Hf-Sn compound Hf5Sn3 [P63/mcm, hexagonal] | r2SCAN+rVV10 | shear modulus G 56 GPa | Young's modulus of elasticity 146 GPa
YBi(AsO4)2 [I-4m2, tetragonal] | DFT (r2SCAN) | shear modulus G 48 GPa | Young's modulus of elasticity 128 GPa
Ta-Fe compound Ta6Fe7 [R-3m, rhombohedral] | DFT (r2SCAN) | shear modulus G 103 GPa | Young's modulus of elasticity 261 GPa; vs measured: Young's modulus 269 GPa (nanoindentation)
Ba-Cu-Al compound BaCu2Al3 [Cmcm, orthorhombic] | DFT (r2SCAN) | shear modulus G 54 GPa | Young's modulus of elasticity 131 GPa
Tm2Fe17C3 [R-3m] | DFT (r2SCAN) | shear modulus G 82 GPa | Young's modulus of elasticity 210 GPa
zirconium gallium carbide ZrGa4C4 [P-3m1, trigonal] | DFT (r2SCAN) | shear modulus G 118 GPa | Young's modulus of elasticity 284 GPa
ordered W0.25Mo0.75 [Fm-3m, cubic] | DFT (r2SCAN) | shear modulus G 136 GPa | Young's modulus of elasticity 352 GPa
chalcopyrite ZnGeSb2 [I-42d, tetragonal] | DFT (r2SCAN) | shear modulus G 32 GPa | Young's modulus of elasticity 80 GPa
thallium molybdenum fluoride Tl2MoF5 [C2/c, monoclinic] | r2SCAN+U | shear modulus G 10 GPa | Young's modulus of elasticity 26 GPa
lapieite (CuNiSbS3) | DFT (r2SCAN) | shear modulus G 27 GPa | Young's modulus of elasticity 69 GPa
Ti-Ta-Rh compound Ti6TaRh5 [Immm, orthorhombic] | DFT (r2SCAN) | shear modulus G 65 GPa | Young's modulus of elasticity 175 GPa
copper gallium fluoride CuGaF6 [R-3, rhombohedral] | r2SCAN+U | shear modulus G 50 GPa | Young's modulus of elasticity 115 GPa
B3 AlAs | r2SCAN+rVV10 | shear modulus G 45 GPa | Young's modulus of elasticity 112 GPa; vs measured: shear modulus 42.4 GPa, Young's modulus 116 GPa
Pd32Ga3Te9 [R3] | DFT (r2SCAN) | shear modulus G 28 GPa | Young's modulus of elasticity 79 GPa
Ag2HgGeTe2Se2 [C2, monoclinic] | r2SCAN+rVV10 | shear modulus G 13 GPa | Young's modulus of elasticity 33 GPa
Rb6Mn3Cl14 [P3] | r2SCAN+U | shear modulus G 4 GPa | Young's modulus of elasticity 10 GPa
Ca-Ag-Sn compound Ca3Ag2Sn3 [Cmcm, orthorhombic] | DFT (r2SCAN) | shear modulus G 29 GPa | Young's modulus of elasticity 73 GPa
terbium manganese silicide TbMnSi [Pnma, orthorhombic] | DFT (r2SCAN) | shear modulus G 57 GPa | Young's modulus of elasticity 140 GPa
Ba-Zn compound BaZn [Pm-3m, cubic] | DFT (r2SCAN) | shear modulus G 16 GPa | Young's modulus of elasticity 38 GPa
Li-Mg-Pb compound Li6MgPb2 [P-3m1, trigonal] | DFT (r2SCAN) | shear modulus G 21 GPa | Young's modulus of elasticity 50 GPa
Sc-Bi compound Sc5Bi2 [Pnma, orthorhombic] | DFT (PBEsol) | shear modulus G 26 GPa | Young's modulus of elasticity 68 GPa
YSc4O [Cmcm] | DFT (r2SCAN) | shear modulus G 43 GPa | Young's modulus of elasticity 106 GPa
Lu2Ru2O7 [Fd-3m] | DFT (r2SCAN) | shear modulus G 99 GPa | Young's modulus of elasticity 258 GPa
Ca2SiO4 [P-3m1, trigonal] | DFT (r2SCAN) | shear modulus G 48 GPa | Young's modulus of elasticity 122 GPa; vs measured: Ca2SiO4 (phase not stated): Young's modulus 140 GPa
barium gallium oxide Ba2Ga2O5 [Pbca, orthorhombic] | DFT (r2SCAN) | shear modulus G 30 GPa | Young's modulus of elasticity 81 GPa
HgAsP [R3m, rhombohedral] | r2SCAN+rVV10 | shear modulus G 15 GPa | Young's modulus of elasticity 39 GPa
Mg-Au-Ga compound MgAu2Ga2 [P63/mmc, hexagonal] | DFT (r2SCAN) | shear modulus G 9 GPa | Young's modulus of elasticity 25 GPa
beta-Ba2TiO4 | DFT (r2SCAN) | shear modulus G 32 GPa | Young's modulus of elasticity 82 GPa
Rh2O3(II)-type Fe2O3 [Pbcn, orthorhombic] | r2SCAN+U | shear modulus G 96 GPa | Young's modulus of elasticity 250 GPa; vs measured: Fe2O3 (hematite, R-3c): Young's modulus 275 GPa; Fe2O3 (α-Al2O3 type (trigonal), R-3c): shear modulus 91.04 GPa (polycrystal, 298 K, resonance)
ordered ScTe0.5S0.5 [R3m, rhombohedral] | DFT (r2SCAN) | shear modulus G 55 GPa | Young's modulus of elasticity 137 GPa
Ag2ZnSiTeS3 [Cm] | DFT (r2SCAN) | shear modulus G 19 GPa | Young's modulus of elasticity 53 GPa
KBaPO4 [Pnma] | DFT (r2SCAN) | shear modulus G 31 GPa | Young's modulus of elasticity 80 GPa